AgCoMnO₄ (space group Pnma) | PBE+U | volume per atom: 12.0 A^3/atom
FeNiB₂ (space group Pmn2₁) | PBEsol | volume per atom: 7.7 A^3/atom
InAlO₃ (space group Cc), +3% uniaxial strain along [010] | PET-MAD-S 1.6+D3(BJ) (machine-learned potential) | volume per atom: 14.9 A^3/atom
Mn2As (space group P4/nmm), +1.2% uniaxial strain along [110] | MACE-MPA-0 (machine-learned potential) | volume per atom: 14.0 A^3/atom [measured: unstrained Mn2As (P4/nmm): volume 14.86 Å³/atom (diffraction)]